compound  symmetry  system  theory  remark  result  experimental value
ZrCl4  P2/c  on the lattice of SnCl4  PBE+D3(BJ)  -  min. optical phonon freq. at Γ (imag. as negative) 43.60 1/cm; ⟨ε_∞⟩ 3.415; isotropically averaged refractive index n(λ → ∞) 1.848  -
HfNbO4  I-4m2  -  MACE-MPA-0 (machine-learned potential)  -  elastic tensor component C44 30.55 GPa; ν_H 0.365; longitudinal acoustic velocity (polycrystalline average) 5.358 km s⁻¹; polycrystalline transverse sound velocity 2.474 km s⁻¹; Debye temperature Θ_D from the average sound velocity 346.1 K  -
Ru2IrCo  P3m1  ε_biax = +2% in the (0001) plane  MACE-MPA-0 (machine-learned potential)  -  atomic volume 13.8 Å³/atom  -
In4PAs2Sb  R3m  ε_biax = +2% in the (0001) plane  r2SCAN+D4  -  atomic volume 29.9 Å³/atom  -
TiNbO4  I-4m2  +3.38% shear, axes [100] and [001]  PBEsol  -  magnetization M 0.09 μB/atom  -
NaSbF6  Fm-3m  -  PBEsol  -  atomic volume 18.4 Å³/atom  volume 17.13 Å³/atom (diffraction)
Zr2Ti2VN5  R-3m  +1.6% biaxial strain in the (0001) plane  SevenNet-0 (machine-learned potential)  -  atomic volume 10.8 Å³/atom  -
ZrSiO4  Ima2  -  MACE-MPA-0 (machine-learned potential)  -  atomic volume 26.1 Å³/atom  ZrSiO4 (I41/amd): volume 10.94 Å³/atom (diffraction)
FePO4  Cmcm  -  LDA  -  electronic DOS in a window of about ±0.4 eV centered on the Fermi energy 0.351 states/eV per atom; spin polarisation in the vicinity of the Fermi level -22.07 %; largest atomic spin magnetic moment 3.725 Bohr magnetons  FePO4 (Pnma): ordered moment 4.15 μB (for Fe, at 2 K, by neutron diffraction, on a powder)
CsCl-type RbI  Pm-3m  +2% biaxial strain in the (001) plane  r2SCAN  -  atomic volume 44.9 Å³/atom  unstrained RbI (Fm-3m): volume 49.47 Å³/atom (diffraction)
LaPdInO4  I4mm  -  MACE-MPA-0 (machine-learned potential)  -  min. optical phonon freq. at Γ (imag. as negative) -85.07 1/cm  -
W4S5Se3  P3m1  -  AM05  -  electron effective mass m* 0.63 m₀  -
tetragonal HfO2  -  ε_biax = +2% in the (001) plane  LDA  -  ⟨ε_∞⟩ 5.065  unstrained HfO2 (phase not stated): electronic permittivity 4 (from refractive index squared)
SnPb6Ge7  C2  -  PBEsol  -  electronic DOS in a window of about ±0.4 eV centered on the Fermi energy 0.164 states/eV per atom  -
Si3Sn  P-4m2  -  GFN1-xTB (tight binding)  -  atomic volume 24.1 Å³/atom  -
In2PI  P-6m2  -  rev-vdW-DF2  -  computed E_g (direct) 0.362 eV  -
Nb3CN2  P-6m2  ε_biax = -1.5% in the (0001) plane  PBE  -  relative change in the (0001) interplanar spacing 0.487 %  -
LaYAl2O6  R32  ε_biax = -1.5% in the (0001) plane  PBE  -  relative change in the (0001) interplanar spacing 0.740 %  -
WTi3S3Se5  Pm  lattice parameters set to WMo3S3Se5 values  LDA  -  electronic DOS in a window of about ±0.4 eV centered on the Fermi energy 0.534 states/eV per atom  -
Cd3ZnS3Se  P3m1  -  PBE  -  crystallographic density D_x 4.706 g cm⁻³; average nearest-neighbour interatomic distance 2.505 Å; unit-cell parameter a 4.159 Å; c-axis lattice parameter 13.61 Å; mean distance between the zinc site and the 4 closest atoms 2.485 Å  -
Pd3PtGe2Si2  Pm  uniaxially strained by -0.5% along [100]  PBEsol  -  unit-cell parameter a 5.646 Å; b-axis lattice constant 3.551 Å; c-axis lattice parameter 6.102 Å; crystallographic density D_x 9.714 g cm⁻³; average nearest-neighbour interatomic distance 2.452 Å; shortest bond length from Ge to its first coordination sphere 2.474 Å  -
In2Ga5As2Sb5  Cm  ε_biax = +0.5% in the (100) plane  PBEsol  -  longest center-to-vertex distance in the Ga coordination polyhedron 2.676 Å; relative change in the (100) interplanar spacing -0.327 %  -
Hf4ZrN5  R-3m  under an applied pressure of 6 GPa  PBEsol  -  (V − V_0)/V_0 -1.987 %  -
ScP  Fm-3m  at 16 GPa  PBE  -  electronic DOS in a window of about ±0.2 eV centered on the Fermi energy 0.131 states/eV per atom  -
NaBaZrBiO6  F-43m  ε_biax = -2.4% in the (001) plane  PBE  doubtful  computed E_g (direct) 1.660 eV  -
CaF2  Fm-3m  ε_biax = +1% in the (111) plane  LDA  -  static dielectric constant ε_0 7.5  unstrained CaF2 (fluorite, Fm-3m): static permittivity 6.8
CaCdBr4  P2/m  -  PBE+D3(BJ)  without LO-TO splitting  highest-frequency Γ mode without LO–TO splitting 224 1/cm  -
LaP3O8  Cm  -  PBEsol  -  first-shell ⟨d⟩ at the P site 2.044 Å  -
SrPbTi2O6  Fm-3m  -  PBE  -  computed E_g (direct) 1.920 eV  -
ZnSn4S5  I4/mmm  -  PBE  doubtful: the gap is so narrow that the bands may be inverted  electron effective mass m* 0.29 m₀  -
HfGeO4  I41/a  +2.25% uniaxial strain along [110], other dimensions held  r2SCAN  -  computed energy gap 4.82 eV  -
Ag3In  P-3m1  ε_biax = +1.2% in the (0001) plane  LAK  -  electronic DOS in a window of about ±0.2 eV centered on the Fermi energy 0.291 states/eV per atom; average Fermi velocity 11.72 10⁵ m/s; strain energy 1.071 meV atom⁻¹; mean biaxial stress (tension positive) 0.953 GPa  -